At the r2SCAN meta-GGA level, LiCdTaS₄ (I4̄) shows an average volume per atom of 25.8 Å³ per atom. According to r2SCAN meta-GGA, YB₃O₆ (Ibam) has an average volume per atom of 9.8 Å³ per atom. According to r2SCAN meta-GGA, CsBiSbF₇ (P1) has an average volume per atom of 19.6 Å³ per atom. At the r2SCAN meta-GGA level, Ca3AuN (Pm-3m) shows an average volume per atom of 22.2 Å³ per atom. In experiments on it, the volume is 22.42 Å³/atom (diffraction). At the r²SCAN+rVV10 level, Th₃Pd₅ (P6̄2m) shows an average volume per atom of 21.6 Å³ per atom. Experimentally, Th3Pd5 (P-62m) has a volume of 21.57 Å³/atom (diffraction). According to r2SCAN meta-GGA, MgIn(CN2)N (R3m) has an average volume per atom of 11.7 Å³ per atom. At the r2SCAN meta-GGA level, ScTi3CN3 (Pm-3m) shows an average volume per atom of 10.0 Å³ per atom. At the r2SCAN meta-GGA level, AgZnAuI4 (I-4) shows an average volume per atom of 35.2 Å³ per atom. At the r²SCAN+rVV10 level, NbO2(ClO2) (Cc) shows an average volume per atom of 14.7 Å³ per atom. At the r2SCAN meta-GGA level, KCuH₂ (I4/mcm) shows an average volume per atom of 15.6 Å³ per atom. According to r²SCAN+rVV10, NbICl4 (C2/c) has an average volume per atom of 29.4 Å³ per atom. At the r2SCAN meta-GGA level, LiBa₄Au₂ (R3̄m) shows an average volume per atom of 47.3 Å³ per atom. At the r2SCAN meta-GGA level, Mg₂Rh₃Ge (P6₃/mmc) shows an average volume per atom of 15.7 Å³ per atom. According to r²SCAN+D4, SbOCl (P2₁/m) has an average volume per atom of 22.4 Å³ per atom. When SbOCl (P21/c) is measured, the volume is 22.66 Å³/atom (diffraction). At the r2SCAN meta-GGA level, NaLuGe (F4̄3m) shows an average volume per atom of 25.7 Å³ per atom. At the r2SCAN meta-GGA level, Sr₅Ag₂O₈ (I4/mmm) shows an average volume per atom of 15.0 Å³ per atom. At the r2SCAN meta-GGA level, LuBeF5 (Pnma) shows an average volume per atom of 14.6 Å³ per atom. According to r2SCAN meta-GGA, CaYH₄ (P4/mmm) has an average volume per atom of 12.3 Å³ per atom. At the r2SCAN meta-GGA level, CuNbBr₃Cl₃ (R3) shows an average volume per atom of 28.7 Å³ per atom. At the r²SCAN+rVV10 level, KSbTe2 (C2/c) shows an average volume per atom of 38.9 Å³ per atom. According to HSE06+D3, KNO (C2/m) has an average volume per atom of 15.4 Å³ per atom. At the r²SCAN+rVV10 level, CaB2N2H10 (C2) shows an average volume per atom of 8.0 Å³ per atom. According to r²SCAN+rVV10, Hg₂InNbF₆ (R3) has an average volume per atom of 17.6 Å³ per atom. According to r2SCAN meta-GGA, TiNbAu (P4/nmm) has an average volume per atom of 17.2 Å³ per atom.